PET-OMat-S (machine-learned potential) gives RuPdP (space group #216) a longitudinal wave velocity of the polycrystalline aggregate of 5.873 km/s, a vt (polycrystal) of 2.974 km/s and a Debye temperature from elastic wave velocities of 406.2 K.
r2SCAN meta-GGA gives YPt2Ni (space group #123) a longitudinal wave velocity of the polycrystalline aggregate of 4.396 km/s, a vt (polycrystal) of 2.312 km/s and a Debye temperature from elastic wave velocities of 303.6 K.
SevenNet-0 (machine-learned potential) gives HfAg3 (space group #221) a longitudinal wave velocity of the polycrystalline aggregate of 3.534 km/s, a vt (polycrystal) of 1.579 km/s and a Debye temperature from elastic wave velocities of 200.1 K.
EAM (force field) predicts that W7Ni (space group #229) has a longitudinal wave velocity of the polycrystalline aggregate of 5.033 km/s, a vt (polycrystal) of 2.796 km/s and a Debye temperature from elastic wave velocities of 371.7 K.
EAM (force field) gives TaFe4Au (space group F-43m) a longitudinal wave velocity of the polycrystalline aggregate of 4.988 km/s, a vt (polycrystal) of 2.572 km/s and a Debye temperature from elastic wave velocities of 363.5 K.
PET-OMat-S (machine-learned potential) predicts that Mo2AuSe4 (space group #227) (remark: not the ground state) has a longitudinal wave velocity of the polycrystalline aggregate of 3.910 km/s, a vt (polycrystal) of 2.177 km/s and a Debye temperature from elastic wave velocities of 253.6 K.
PET-OMat-S (machine-learned potential) gives Zr3Ge (space group #223) (lattice fixed to that of Nb3Ge) a longitudinal wave velocity of the polycrystalline aggregate of 5.697 km/s, a vt (polycrystal) of 2.732 km/s and a Debye temperature from elastic wave velocities of 353.7 K.
DFT (PBEsol) predicts that ZnBr3 (space group C2) (on the lattice of CdBr3) (remark: doubtful) has a longitudinal wave velocity of the polycrystalline aggregate of 1.226 km/s, a vt (polycrystal) of 0.850 km/s and a Debye temperature from elastic wave velocities of 83.97 K.
rigid-ion Morse (force field) predicts that TiSiO4 (space group #216) has a longitudinal wave velocity of the polycrystalline aggregate of 8.934 km/s, a vt (polycrystal) of 4.216 km/s and a Debye temperature from elastic wave velocities of 520.2 K.
DFT (PBEsol) gives Fe3CoPdIr (space group #156) a longitudinal wave velocity of the polycrystalline aggregate of 4.568 km/s, a vt (polycrystal) of 1.706 km/s and a Debye temperature from elastic wave velocities of 248.8 K.
r2SCAN meta-GGA gives Fe4Pt3Pd (space group #47) a longitudinal wave velocity of the polycrystalline aggregate of 4.825 km/s, a vt (polycrystal) of 2.483 km/s and a Debye temperature from elastic wave velocities of 344.7 K.
PET-MAD-S 1.6 (machine-learned potential) gives A15 Nb3Sn (remark: doubtful: the cell is unstable against strain in DFT) a longitudinal wave velocity of the polycrystalline aggregate of 4.864 km/s, a vt (polycrystal) of 2.467 km/s and a Debye temperature from elastic wave velocities of 309.8 K. As measured, it has a Debye temperature of 234 K (polycrystal, 98.3% dense, calorimetric, T^3 term of the normal-state heat capacity below 22 K).
r2SCAN meta-GGA gives NbVO4 (space group #31) a longitudinal wave velocity of the polycrystalline aggregate of 5.972 km/s, a vt (polycrystal) of 3.344 km/s and a Debye temperature from elastic wave velocities of 482.0 K.
DFT-LDA predicts that Li2MnCl4 (space group I-42m) has a longitudinal wave velocity of the polycrystalline aggregate of 3.314 km/s, a vt (polycrystal) of 1.579 km/s and a Debye temperature from elastic wave velocities of 190.9 K.
MEAM (force field) gives Ti7Ni (space group #229) a longitudinal wave velocity of the polycrystalline aggregate of 5.353 km/s, a vt (polycrystal) of 2.083 km/s and a Debye temperature from elastic wave velocities of 275.8 K.
PET-OMat-S (machine-learned potential) predicts that B2 VRu (space group Pm-3m) has a longitudinal wave velocity of the polycrystalline aggregate of 5.850 km/s, a vt (polycrystal) of 2.716 km/s and a Debye temperature from elastic wave velocities of 381.7 K.
DFT (PBEsol) predicts that AgFeSnSe4 (space group #74) has a longitudinal wave velocity of the polycrystalline aggregate of 3.962 km/s, a vt (polycrystal) of 1.893 km/s and a Debye temperature from elastic wave velocities of 226.3 K.
PET-OMat-S (machine-learned potential) predicts that L12 Fe3Ge has a longitudinal wave velocity of the polycrystalline aggregate of 5.300 km/s, a vt (polycrystal) of 2.783 km/s and a Debye temperature from elastic wave velocities of 404.9 K.
DFT (PBEsol) predicts that GaTaO4 (space group #71) has a longitudinal wave velocity of the polycrystalline aggregate of 6.490 km/s, a vt (polycrystal) of 3.395 km/s and a Debye temperature from elastic wave velocities of 509.9 K.
HSE06 hybrid DFT predicts that CoPtPd2 (space group #47) has a longitudinal wave velocity of the polycrystalline aggregate of 4.420 km/s, a vt (polycrystal) of 2.095 km/s and a Debye temperature from elastic wave velocities of 287.1 K.
PET-OMat-S (machine-learned potential) gives C15 HfCo2 a longitudinal wave velocity of the polycrystalline aggregate of 4.665 km/s, a vt (polycrystal) of 2.432 km/s and a Debye temperature from elastic wave velocities of 340.6 K. As measured, it has a Debye temperature of 368 K (from elastic constants).
PET-OMat-S (machine-learned potential) gives Zr4Ir7Ge6 (space group #229) a longitudinal wave velocity of the polycrystalline aggregate of 4.990 km/s, a vt (polycrystal) of 2.700 km/s and a Debye temperature from elastic wave velocities of 352.9 K.
rVV10 gives TiFe4Ir (space group F-43m) a longitudinal wave velocity of the polycrystalline aggregate of 5.654 km/s, a vt (polycrystal) of 3.109 km/s and a Debye temperature from elastic wave velocities of 443.3 K.
SevenNet-0 (machine-learned potential) predicts that Hf3NbAl12 (space group Im-3m) has a longitudinal wave velocity of the polycrystalline aggregate of 4.836 km/s, a vt (polycrystal) of 1.911 km/s and a Debye temperature from elastic wave velocities of 251.8 K.
DFT (PBEsol) predicts that TlMgSbBr6 (space group #163) has a longitudinal wave velocity of the polycrystalline aggregate of 2.341 km/s, a vt (polycrystal) of 1.167 km/s and a Debye temperature from elastic wave velocities of 120.4 K.
DFT (PBEsol) gives Sr2AgSb (space group Fm-3m) a longitudinal wave velocity of the polycrystalline aggregate of 3.573 km/s, a vt (polycrystal) of 2.111 km/s and a Debye temperature from elastic wave velocities of 224.5 K.
PET-OMat-S (machine-learned potential) gives NaBaCoH6 (space group #216) a longitudinal wave velocity of the polycrystalline aggregate of 3.917 km/s, a vt (polycrystal) of 2.003 km/s and a Debye temperature from elastic wave velocities of 288.8 K.
DFT (PBEsol) gives GdC2 (space group #15) a longitudinal wave velocity of the polycrystalline aggregate of 4.757 km/s, a vt (polycrystal) of 2.546 km/s and a Debye temperature from elastic wave velocities of 351.0 K.
PET-MAD-S 1.6 (machine-learned potential) gives In4AlP3SbAs (space group #9) (P1 site ordering, fraction of unlike pairs = 100%) a longitudinal wave velocity of the polycrystalline aggregate of 4.531 km/s, a vt (polycrystal) of 2.460 km/s and a Debye temperature from elastic wave velocities of 273.2 K.
DFT (PBEsol) predicts that MnPt4Li3 (space group #47) has a longitudinal wave velocity of the polycrystalline aggregate of 3.864 km/s, a vt (polycrystal) of 2.029 km/s and a Debye temperature from elastic wave velocities of 284.8 K.
PET-MAD-S 1.6 (machine-learned potential) gives zinc-blende CuCl (space group F-43m) a longitudinal wave velocity of the polycrystalline aggregate of 4.151 km/s, a vt (polycrystal) of 1.518 km/s and a Debye temperature from elastic wave velocities of 192.0 K. In the lab, CuCl (F-43m) shows a longitudinal speed of sound of 3.512 km/s (zincblende, Hill average from single-crystal stiffnesses, ultrasonic pulse), a transverse speed of sound of 1.456 km/s (zincblende, Hill average from single-crystal stiffnesses, ultrasonic pulse) and a Debye temperature of 240 K (sphalerite, 300 K).
PET-OMat-S (machine-learned potential) gives Ta6PdGa (space group #200) a longitudinal wave velocity of the polycrystalline aggregate of 4.260 km/s, a vt (polycrystal) of 2.178 km/s and a Debye temperature from elastic wave velocities of 280.1 K.